First-principles data

Cs2Co2O5 in R-3m was studied in HSE06 hybrid DFT, where its calculated VBM–CBM gap equals 3.0 eV. Within DFT (PBE), CrSI in P42/mmc is found to have an E_form of -0.5 eV/atom. stannite-type Cu2ZnSiSe4 was studied in r2SCAN+rVV10, where its V/N equals 21 Å³ per atom. Experiment gives FeAsO4 (P21/c) a formation enthalpy of -1.553 eV/atom (298.15 K, calorimetry). FeAsO4 in Imma was studied in r2SCAN+U, where its E_form equals -1.5 eV/atom. Within PBE+U, Ba2MnSbO6 in R-3m is found to have an E_form of -2.4 eV/atom. Within r2SCAN meta-GGA, Cs2CuO2 in Immm is found to have a largest atomic magnetic moment of 0.40 Bohr magnetons, a μ_0M_s of 0.00 T and an energetic preference for ferromagnetism over the lowest-lying alternative ordering of -22 meV per magnetic atom. Within r2SCAN meta-GGA, RbTi3PbBi4 in P6/mmm is found to have a shear modulus G of 10 GPa and an elastic modulus (E) of 26 GPa. LiBaBr3 in Cmcm was studied in diffusion Monte Carlo on cohesion (with LDA's fixed nodes, against r2SCAN), where its DMC correction to E_coh equals 0.00 eV/atom. Within r2SCAN+U, Sr2CuWO6 in I4/m is found to have a density of 6.93 g cm⁻³ and an E_hull (compound itself excluded from the hull) of 16 meV atom⁻¹. Within PET-OMat, anharmonic (SCPH), static frequency at 300 K (on a structure that the potential relaxed and DFT didn't), ThTi2H6 in R3 (temperature: 300) is found to have a static frequency of the lowest Γ-point optical phonon at room temperature from SCPH with a machine-learned potential of 94 cm-1. Cr2Ru2Ge in R-3m was studied in DFT (PBEsol), where its V/N equals 13 Å³ per atom. Within r2SCAN meta-GGA, Fe2UO6 in P42/mnm is found to have a V/N of 12 Å³ per atom. CsLuI4 in P2/c was studied in HSEsol, where its V/N equals 50 Å³ per atom. Within HSE06 hybrid DFT, Be2NCl in I-42d is found to have a calculated direct gap E_g^dir of 4.53 eV. BiCu3Co4O12 in Im-3 was studied in r2SCAN meta-GGA, where its E_form equals -1.1 eV/atom. Within r2SCAN meta-GGA, LiGaSi in P-6m2 is found to have a density of 3.60 g cm⁻³, an E_coh per atom of 3.27 eV/atom and a density of states at the Fermi level of 0.032 per eV per atom. Within r2SCAN meta-GGA, CoTcO4 in I41md is found to have an E_form of -1.4 eV/atom. SiPN3 in P21 was studied in G0W0 with the Bethe-Salpeter equation (from r2SCAN) (remark: estimated for the indirect exciton, with the direct one at 6.16 eV), where its calculated G0W0+BSE optical gap equals 6.05 eV. Within r2SCAN meta-GGA, CuMnF5 in C2/c is found to have a V/N of 13 Å³ per atom. BPO4 in Pc was studied in DFT (PBE), where its E_form equals -2.3 eV/atom. Within r2SCAN+rVV10, Rb9K28Cl37 in P-4m2 is found to have a net magnetic moment μ of 0.0 μB/atom. Within DD-r2SCANH with spin-orbit coupling, V2MoO8 in Cmm2 is found to have a calculated VBM–CBM gap of 2.5 eV. La2GdN3 in P-3m1 was studied in r2SCAN meta-GGA, where its E_form equals -1.6 eV/atom. Within r2SCAN+rVV10, Ba2AuN in P-3m1 is found to have a V/N of 27 Å³ per atom.